Computed values

RuRhIn2Ni4O12 [R3] | DFT (r2SCAN) | shear modulus 76 GPa | Young's modulus 201 GPa
rock salt cadmium oxide | DFT (r2SCAN) | volume 13.0 Å³/atom; vs expt.: volume = 12.95 Å³/atom (diffraction)
ZnCaLi4(10-10) surface [P-6m2] | PET-MAD | adsorption energy of whole N2 by a learned potential, which relaxed the structures -2.19 eV
Bi2Te3-type indium(III) telluride | r2SCAN+rVV10 | bulk modulus 35 GPa
AlPt2NiFe2 [P2/m] | DFT (r2SCAN) | volume 13.3 Å³/atom
Ca3Ba2Si2N6 [C2/m] | an estimate of Ce³⁺'s light (r2SCAN+U ΔSCF and a learned potential's force constants) | estimated Stokes shift of Ce³⁺ 0.29 eV | estimated width of each of Ce³⁺'s two emission bands at 300 K 225 meV
ScLuC [C2/m] | DFT (r2SCAN) | energy of formation -0.53 eV/atom
B20 nickel monosilicide | DFT (r2SCAN) | energy of formation -0.37 eV/atom; vs expt.: NiSi (Pnma): formation enthalpy = -20.6 kcal/mol (298 K)